Simulation summary

Crystal  Symmetry  System  experiment  Theory  Volume per atom [A^3/atom]
Na2Ni2CS  P4mm  +2% biaxial strain in the (001) plane  -  GGA-PBEsol  17.3
LiHgSnSb2  P-4m2  -  -  WC  29.9
cubic perovskite cadmium metatitanate  Pm-3m, #221  -  volume 10.55 Å³/atom (diffraction)  GGA-PBE  11.7
8H-zinc(II) sulfide  -  -  volume 19.71 Å³/atom (8-layer polytype, diffraction)  GGA-PBE  20.2
Ba2YTaS6  Fm-3m  at 4 GPa  -  MACE-MPA-0 (machine-learned potential)  24.8
Ba2ZnN2  I4/mmm  -1% biaxial strain in the (100) plane  unstrained Ba2ZnN2 (I4/mmm): volume 22.51 Å³/atom (diffraction)  GGA-PBEsol  21.5
Ni2SeO  P4/mmm  at 5 GPa  -  GGA-PBEsol  11.7
spinel trizirconium tetranitride  -  -  Zr3N4 (I-43d): volume 10.94 Å³/atom (diffraction)  PET-MAD-S 1.6 (machine-learned potential)  13.6
GeSSe  Cc, #9  -  -  PET-MAD-S 1.6 (machine-learned potential)  26.2
HgSnSeTe  Pm, #6  -  -  PET-OMat-S (machine-learned potential)  29.2
magnesium metasilicate  R3c, #161  -  MgSiO3 (Pbca): volume 10.39 Å³/atom (diffraction)  GGA-PBEsol  8.5
NaSbTe2  R-3m, #166  -  -  GGA-PBEsol  30.9
Ga3AlN4  P-43m  +0.8% biaxial strain in the (001) plane  -  GFN1-xTB (tight binding)  12.9
Cu7InO4  R-3m, #166  -  -  GGA-PBE  14.6
SnGeSi  Cm, #8  -  -  GFN1-xTB (tight binding)  25.8
rutile magnesium difluoride  P4_2/mnm, #136  -  volume 10.88 Å³/atom (diffraction)  RPBE  12.1
Hf2CN  C2/m  P-3m1 order  -  PET-OMAD-S (machine-learned potential)  11.9
SnSiO4  Cmmm, #65  -1.5% (100) biaxial strain  -  rigid-ion Morse (force field)  9.9
Fe7Co  Im-3m  -3% uniaxial strain along [110]  -  GGA-PBE  11.3
titanium(IV) oxide-II  Pbcn, #60  -  TiO2 (P42/mnm): volume 10.40 Å³/atom (diffraction)  PET-OMAD-S (machine-learned potential)  10.1
Pt2GeSi  Pmc21  -1.5% biaxial strain in the (001) plane  -  r²SCAN  15.6
SnPb  Fm-3m  -  -  r2SCAN+rVV10  30.4
MoSSe  P-6m2, #187  -  -  DFT-LDA  18.2
TlSbTe2  P4/mmm  -  TlSbTe2 (R-3m): volume 32.93 Å³/atom (diffraction)  GGA-PBE  31.2
tetrabromogermane  P2_1/c, #14  -  volume 34.68 Å³/atom (93 K, diffraction)  rev-vdW-DF2  34.3
zinc-blende indium monophosphide  -  -1% (001) biaxial strain  unstrained InP (F-43m): volume 25.41 Å³/atom (diffraction)  GGA-PBE  26.2
AlBNP  Pmm2, #25  -  -  PBE+D3(BJ)  11.0
GaInP2  P3m1, #156  -  -  GFN1-xTB (tight binding)  24.1
TiScC2  R-3m, #166  -  -  GGA-PBEsol  11.0
CrTi2ZrC4  C2/m, #12  -0.5% (001) biaxial strain  -  PET-OMat-S (machine-learned potential)  10.4
cubic diamond (carbon)  -  +1% (110) biaxial strain  unstrained C (Fd-3m): volume 5.67 Å³/atom (313 K, diffraction)  GGA-PBE  5.8
GeSi5  I-4m2, #119  -1.5% (110) biaxial strain  -  Tersoff (force field)  20.1